Calculated properties

With r2SCAN+D3(BJ), we obtain for tetragonal CuFOSr [P4/nmm, #129] a formation energy of -2.27 eV per atom. With AM05, we obtain for orthorhombic ordered SnSe0.8Te0.2 [Immm, #71] (remark: doubtful: it includes the strain energy of another functional's geometry) a formation energy of -0.38 eV per atom. Calculations on tetragonal GaPbRh2Y [P4/nmm, #129] with DFT-r2SCAN yield a formation energy of -0.59 eV per atom. Calculations on Nb2Al [I4/mmm] with PET-OMAD-S (machine-learned potential) yield a formation energy of -0.12 eV per atom. With DFT-PBEsol, we obtain for Cd4SnSTe4 [R-3m] a formation energy of -0.31 eV per atom. Calculations on monoclinic BiGeIn [Cm, #8] with DFT-PBEsol yield a formation energy of 0.12 eV per atom. Calculations on trigonal S4SeTeTi3 [P3m1, #156] with PET-MAD-S 1.6 (machine-learned potential) (remark: doubtful: it includes the strain energy of another functional's geometry) yield a formation energy of -1.37 eV per atom. With DFT-r2SCAN, we obtain for Hg2ZnS2Se [I4mm] a formation energy of -0.20 eV per atom. With DFT-PBEsol, we obtain for orthorhombic Co2GeRuSi2 [Amm2, #38] a formation energy of -0.39 eV per atom. Calculations on tetragonal Br5Rb2V [I4mm, #107] with DFT-r2SCAN yield a formation energy of -1.67 eV per atom. Calculations on triclinic Hg6Se5Te [P1, #1] with DFT-HSE06 (remark: doubtful: it includes the strain energy of another functional's geometry) yield a formation energy of -0.24 eV per atom. With MACE-MPA-0 (machine-learned potential), we obtain for Cs2LiCrH6 [P-3m1] a formation energy of -0.26 eV per atom. With DFT-r2SCAN, we obtain for cubic SnV [P2_13, #198] a formation energy of 0.12 eV per atom. With r2SCAN-L, we obtain for Hf2TaS2Se4 [Cm] (remark: doubtful: it includes the strain energy of another functional's geometry) a formation energy of -1.34 eV per atom. Calculations on trigonal CSe2 [P-3m1, #164] with TPSS (remark: doubtful: it includes the strain energy of another functional's geometry) yield a formation energy of 1.33 eV per atom. With DFT-r2SCAN, we obtain for rhombohedral Mo4Ta3 [R3m, #160] a formation energy of -0.14 eV per atom. With RPA@r2SCAN, we obtain for monoclinic C3InN6Y [Cm, #8] a formation energy of -0.30 eV per atom. Calculations on CaGeSeO6 [P312] with DFT-PBEsol yield a formation energy of -1.73 eV per atom. Calculations on MnCo7 [P-6m2] with SevenNet-l3i5 (machine-learned potential) yield a formation energy of 0.01 eV per atom. Calculations on CAsF5N2OSe2 [P21/c] with r2SCAN+rVV10 yield a formation energy of -1.13 eV per atom. With DFT-r2SCAN, we obtain for trigonal Al3Ni2Ru4Ti3 [P-3m1, #164] (remark: doubtful: it includes the strain energy of another functional's geometry) a formation energy of -0.82 eV per atom. With DFT-r2SCAN, we obtain for tetragonal Al2Au2CoMnTi2 [P-4m2, #115] (remark: doubtful: it includes the strain energy of another functional's geometry) a formation energy of -0.34 eV per atom. With DFT-PBEsol, we obtain for Ba2Cu2AsSbF2 [P4mm] a formation energy of -1.72 eV per atom. Calculations on monoclinic Co4NiPt5 [P2/m, #10] with DFT-r2SCAN (remark: doubtful: it includes the strain energy of another functional's geometry) yield a formation energy of -0.14 eV per atom. Calculations on orthorhombic AsBiS [Pnma, #62] with DFT-HSE06 (remark: doubtful: it includes the strain energy of another functional's geometry) yield a formation energy of -0.13 eV per atom. With SevenNet-l3i5 (machine-learned potential), we obtain for rhombohedral Cl6NaRh [R-3, #148] a formation energy of -0.72 eV per atom. Calculations on monoclinic CNP2Sc3Si [Pm, #6] with MACE-MPA-0 (machine-learned potential) yield a formation energy of -0.93 eV per atom. With SCAN+rVV10, we obtain for trigonal AlGa3SSe3 [P3m1, #156] (remark: doubtful: it includes the strain energy of another functional's geometry) a formation energy of -0.69 eV per atom. Calculations on rhombohedral CaFeO6Sb2 [R3, #146] with DFT (LDA) yield a formation energy of -1.84 eV per atom. With MACE-MPA-0 (machine-learned potential), we obtain for orthorhombic B4Cr2Zr [Immm, #71] a formation energy of -0.59 eV per atom. Calculations on orthorhombic Ca2In [Pnma, #62] with PBEsol+D3(BJ) (remark: doubtful: it includes the strain energy of another functional's geometry) yield a formation energy of -0.40 eV per atom. Calculations on cubic GaSe [Fm-3m, #225] with DFT-HSE06 yield a formation energy of -0.38 eV per atom. When GaSe (P-6m2) is measured, the formation enthalpy is -159 kJ/mol, or -0.824 eV/atom (298 K).